rigid-ion Morse (force field) gives GeSi3O8 [P-4m2] (at 9 GPa) a mean atomic volume of 16.8 A^3/atom. In the lab, unstrained Sn (I41/amd) shows a volume of 27.06 Å³/atom (298 K, diffraction). PET-OMat-S (machine-learned potential) gives β-Sn [I41/amd, tetragonal] (+0.5% biaxial strain parallel to (110)) a mean atomic volume of 28.7 A^3/atom. vdW-DF gives CdZn3S3Se [P3m1] (+1.5% biaxial strain in the (0001) plane) a mean atomic volume of 24.8 A^3/atom. PBE+D3(BJ) predicts that AlB3N4 [Imm2, orthorhombic] (P = 1 GPa) has a mean atomic volume of 9.6 A^3/atom.